Simulation summary

compound & space group & method & result & lab value \\
\hline
Ca3TaO6 & C2/m & r2SCAN & formation energy -3.0 eV per atom & - \\
C$_3$H$_6$S$_4$ & #14 & r²SCAN with spin–orbit coupling & valence-band spin-splitting energy 0.00 meV; spin-splitting parameter α of the valence band 0.00 eV Å; conduction-band spin splitting 0.00 meV; k-linear conduction-band spin-splitting coefficient 0.00 eV Å & - \\
Tl$_2$PbGeS$_4$ & #14 & r²SCAN+rVV10 shifted to the HSE06 gap & principal index of refraction at λ = 589 nm with vibration direction 36° from c 3.04; refractive index along the b axis at 589 nm 3.06; n (λ = 589 nm, E at 32° to a) 3.07 & - \\
LiWF$_6$ & #2 & r²SCAN+U & Weiss constant θ 0.16 K & - \\
Sr2Mg4Pt3 & P-62m & r2SCAN & mean atomic volume 22 A^3/atom & - \\
Sr$_2$NiWO$_6$ & #12 & HSE06 & magnitude of the largest Ni magnetic moment within atomic spheres 1.73 μB & Sr2NiWO6 (tetragonal B-site ordered double perovskite, I4/m): ordered moment 1.9 μB (for Ni, 1.5 K, neutron powder diffraction) \\
La2Rh4ZnP3 & P-4m2 & r2SCAN & Rh–P nearest-neighbor distance 2.35 angstrom; Rh–Zn nearest-neighbor distance 2.45 angstrom; La–Rh nearest-neighbor distance 3.15 angstrom & - \\
Cs$_3$RbAg$_2$Sb$_2$ & #6 & r²SCAN+rVV10 & rubidium electric field gradient (V$_{zz}$) -1.36 ×10²¹ V/m²; η of the EFG at Rb 0.79; magnitude of the Rb quadrupole coupling constant 4.40 MHz; highest Rb NQR frequency 2.42 MHz; silver electric field gradient (V$_{zz}$) -19.5 ×10²¹ V/m²; η of the EFG at Ag 0.01 & - \\
TiMnPtAl & F-43m & r2SCAN & Mn–Al nearest-neighbor distance 2.60 angstrom; Ti–Mn nearest-neighbor distance 2.60 angstrom; Ti–Pt nearest-neighbor distance 2.60 angstrom & - \\
KBi(SO$_4$)$_2$ & #155 & r²SCAN shifted to the HSE06 gap with spin–orbit coupling & n(E ⊥ c) at 589 nm 1.78; refractive index along the c axis at 589 nm 1.83 & - \\
Pr4O3I4 & Pmm2 & r²SCAN+rVV10 & in-plane electron effective mass 0.84 m₀; electron effective mass for density of states calculations 0.89 m₀; 300 K effective density of conduction-band states N$_C$ 2.1e+19 cm^-3; splitting between the lowest and second-lowest conduction bands 0.80 eV; hole effective mass m$_h$* 8.0 m₀; in-plane hole effective mass 5.9 m₀ & - \\
Al2SbTe4 & P4/nnc & HSE06 & calculated electronic band gap 1.9 eV & - \\
Ag$_3$PtF$_8$ & #21 & r2SCAN & magnetic transition temperature from mean-field theory (MFT) 31 K; Weiss constant θ 31 K; spin-wave bandwidth 25 meV & - \\
K2IrCl5·H2O & Pnma & r2SCAN & slope of E$_g$ versus pressure -61.4 meV/GPa; calculated bandgap volume deformation potential α$_V$ 1.08 eV; calculated slope of the minimum direct gap vs. ln(V/V$_0$) 1.09 eV; K 17.5 GPa & - \\
BaNi$_2$V$_2$O$_8$ & #148 & r²SCAN+U & electron effective mass for density of states calculations 13 m₀; 300 K effective density of conduction-band states N$_C$ 1.2e+21 cm^-3; spacing of the two lowest conduction bands in the spin channel of the CBM 0.25 eV; hole effective mass m$_h$* 3.5 m₀; hole DOS mass m$_{dh}$ 8.6 m₀; effective density of states at the valence band edge at 300 K 6.3e+20 cm^-3 & - \\
HfNb$_8$B$_{12}$ & #71 & r2SCAN & interband ε$_2$ at 0.5 eV 74; interband ε$_2$ at 0.75 eV 47; interband ε$_2$ at 1 eV 34; interband ε$_2$ at 1.25 eV 25; interband ε$_2$ at 1.5 eV 23; interband ε$_2$ at 2 eV 20 & - \\